TbIr2Ge2 in P4/nmm; r²SCAN; bulk elastic modulus 177 GPa
Au2SrSi2 in I4/mmm, No. 139; r²SCAN; bulk elastic modulus 81 GPa
Nb3Zn2N in P4132; r²SCAN; bulk elastic modulus 204 GPa
nickel niobate in P321, No. 150; r2SCAN+U; bulk elastic modulus 199 GPa
CaNiPd in Imma; r²SCAN; bulk elastic modulus 103 GPa
InSr2Si in Amm2, No. 38; r²SCAN; bulk elastic modulus 37 GPa
FeP2TeO8 in P-1, No. 2; r2SCAN+U; bulk elastic modulus 19 GPa
NbLaGe in P4/nmm, No. 129; r²SCAN; bulk elastic modulus 73 GPa
K4SnO4 in P-1; r²SCAN; bulk elastic modulus 38 GPa
InPd6Sr2Ge in C2/m, No. 12; r²SCAN; bulk elastic modulus 71 GPa
Sn4IrRh3La2 in P-4m2, No. 115; r²SCAN; bulk elastic modulus 123 GPa
Be3Ti in R-3m, No. 166; r²SCAN; bulk elastic modulus 129 GPa
W3Ti in Immm, No. 71; r²SCAN; bulk elastic modulus 256 GPa
cinnabar-type mercury(II) oxide; r2SCAN+rVV10; bulk elastic modulus 46 GPa; vs experiment: HgO (Pnma): bulk modulus = 44 GPa (powder, high-pressure X-ray diffraction)
Rh2Au3Zn4 in P-3m1; r²SCAN; bulk elastic modulus 160 GPa
LaAuS2 in P21/m; r2SCAN+rVV10; bulk elastic modulus 38 GPa